DFT results

1. HfP2S6 (R3): DFT (r2SCAN) calculated least direct gap 2.52 eV
2. TaSbO4 (P-1): hybrid DFT (HSE06) calculated least direct gap 3.80 eV, calculated band gap with spin-orbit coupling 3.70 eV; vs lab value: TaSbO4 (phase not stated): band gap 3.7 eV (powder); TaSbO4 (Pna21): band gap 3.7 eV (powder, diffuse reflectance)